Simulation summary

Fe2CoCu (space group P2/m) / PBE / average volume per atom 11.6 Å3/atom
ordered AlAs0.875Sb0.125 (space group Pmm2) / PET-OMat-S (machine-learned potential) / average volume per atom 24.3 Å3/atom
KNaZn2F6 (space group Fm-3m), -1.5% uniaxial strain along [001] / PW91 / average volume per atom 13.4 Å3/atom
MgHfSi (space group P63/mmc) / PBEsol / average volume per atom 17.4 Å3/atom
fluorite-type CoSi2 (space group Fm-3m), -1% biaxial strain parallel to (111) / LDA / average volume per atom 12.2 Å3/atom [observed: unstrained CoSi2 (Fm-3m): volume 12.87 Å³/atom (diffraction)]
Ni2AgGe (space group Fm-3m) / r2SCAN / average volume per atom 12.9 Å3/atom
PtCdC2 (space group P4/nmm), under 15 GPa pressure / PBE / average volume per atom 12.5 Å3/atom
NbW2ZrSe8 (space group P3m1) / PBE+D3(BJ) / average volume per atom 21.2 Å3/atom
Ni4AgCuIn2 (space group Pm) / PBE / average volume per atom 14.3 Å3/atom
Ni4W3MoO16 (space group C2) / PBE+U / average volume per atom 11.2 Å3/atom
Mg2SnGeO6 (space group R3) / PBE / average volume per atom 10.9 Å3/atom
AgPO3 (space group R3m) / PBE / average volume per atom 16.0 Å3/atom [observed: AgPO3 (P21/c): volume 13.24 Å³/atom (293 K, diffraction)]
SnGeSi2O8 (space group Imm2), -2% biaxial strain in the (001) plane / rigid-ion Morse (force field) / average volume per atom 9.3 Å3/atom
ordered Ge0.25Si0.75 (space group P3m1) / GFN1-xTB (tight binding) / average volume per atom 22.6 Å3/atom
alpha-cristobalite SiO2 (space group P41212), -1% [001] uniaxial strain / MACE-MPA-0+D3(BJ) (machine-learned potential) / average volume per atom 13.8 Å3/atom [observed: unstrained SiO2 (P41212): volume 14.40 Å³/atom (338 K, diffraction)]
W3Pt2Si4 (space group C2/m) / PBEsol / average volume per atom 14.3 Å3/atom
NbW3S4Se4 (space group P3m1) / PBE+D3(BJ) / average volume per atom 18.8 Å3/atom
AlB7N8 (space group Pmm2) / PBE+D3(BJ) / average volume per atom 9.7 Å3/atom
Zn3HgTe4 (space group R3m) / SevenNet-0 (machine-learned potential) / average volume per atom 31.2 Å3/atom
Zn2AsBr (space group P2), -1.6% biaxial strain parallel to (001) / PBE+D3(BJ) / average volume per atom 22.2 Å3/atom
T′-phase La2CuO4, under 2 GPa pressure / revPBE / average volume per atom 14.7 Å3/atom [observed: La2CuO4 (Cmce) at ambient pressure: volume 13.63 Å³/atom (diffraction)]
ordered CdTe0.75Se0.25 (space group P-43m) / LDA / average volume per atom 31.6 Å3/atom
Y3Si6N11 (space group P4bm) / PBE / average volume per atom 12.1 Å3/atom
rhombohedral KNbO3 (space group R3m) / PBEsol / average volume per atom 12.8 Å3/atom [observed: KNbO3 (P4mm): volume 12.98 Å³/atom (diffraction)]